| crystal | symmetry | system | theory | remark | result | experimental value |
|---|---|---|---|---|---|---|
| MoNb3C2N2 | P3m1 | - | GGA-PBEsol | - | near-Fermi-level density of states (DOS, window half-width ≈ 0.2 eV) 0.304 states/eV per atom; Hill-averaged shear modulus GH 195.2 GPa; E_VRH 488.5 GPa; second-order elastic constant C11 560.4 GPa; second-order elastic constant C12 229.3 GPa; second-order elastic constant C13 143.6 GPa | - |
| TaNbCo4Al6 | I4/mmm | - | r²SCAN | without LO-TO splitting | highest-frequency Γ mode without LO–TO splitting 408 cm-1 | - |
| K2NaInI4 | P2/m | uniaxial [010] strain of +1.5% | r²SCAN+rVV10 | - | volume 40 Å^3/atom | - |
| CuAgIn | Cc | - | r²SCAN | - | mean interatomic distance between silver and its 12 nearest neighbouring atoms 2.964 Å; mean interatomic distance between copper and its 12 nearest neighbouring atoms 2.914 Å | - |
| InTaO4 | F-43m | - | GGA-PBEsol | - | volume 29 Å^3/atom | InTaO4 (P2/c): volume 11.98 Å³/atom (diffraction) |
| KGaSnS4 | I-4 | - | LDA | without LO-TO splitting | highest-frequency Γ mode without LO–TO splitting 368 cm-1 | - |
| Na2InBiCl6 | R3 | - | LDA | - | computed VBM–CBM gap 2.9 eV | - |
| CaMgSb | I4/mmm | - | LDA | - | volume 25 Å^3/atom | - |